Computed values

With PET-OMat-S (machine-learned potential), we obtain for CoPdGeSi (#99) (remark: without LO-TO splitting) a top zone-centre optical mode of 345 1/cm.

With DFT-PBEsol, we obtain for GaAlAs2 (P3m1) (remark: without LO-TO splitting) a top zone-centre optical mode of 367 1/cm.

Calculations on hcp Cd (#194) with PET-OMat-S (machine-learned potential) (remark: doubtful: it relaxed to a cell whose proportions differ from the given one's by over 8%; without LO-TO splitting) yield a top zone-centre optical mode of 101 1/cm.

With DFT-PBEsol, we obtain for NaCl-type ScS (remark: without LO-TO splitting) a top zone-centre optical mode of 325 1/cm.

Calculations on Ge2Sb2SeTe4 (#8) with DFT (r2SCAN) (remark: without LO-TO splitting) yield a top zone-centre optical mode of 168 1/cm.

With MACE-MPA-0 (machine-learned potential), we obtain for MnCuCd2 (#123) (remark: without LO-TO splitting) a top zone-centre optical mode of 183 1/cm.

Calculations on 8H-ZnS with DFT-PBE (remark: without LO-TO splitting) yield a top zone-centre optical mode of 326 1/cm. In experiments on ZnS (F-43m), the highest zone-centre phonon is 276.9 cm⁻¹ (inelastic neutron scattering at room temperature).

With SevenNet-0 (machine-learned potential), we obtain for Ge3Si5 (#25) (+4.5% biaxial strain in the (001) plane) (remark: without LO-TO splitting) a top zone-centre optical mode of 370 1/cm.

Calculations on Ga3PBi2 (#44) with SevenNet-l3i5 (machine-learned potential) (remark: without LO-TO splitting) yield a top zone-centre optical mode of 308 1/cm.

With DFT-PBEsol, we obtain for InAg7Se4 (#12) (remark: without LO-TO splitting) a top zone-centre optical mode of 237 1/cm.

Calculations on rock-salt HfN (#225) with DFT (r2SCAN) (remark: without LO-TO splitting) yield a top zone-centre optical mode of 500 1/cm.

Calculations on AuScSe2 (#156) (+1.2% biaxial strain in the (11-20) plane) with PET-OMAD-S (machine-learned potential) (remark: without LO-TO splitting) yield a top zone-centre optical mode of 289 1/cm.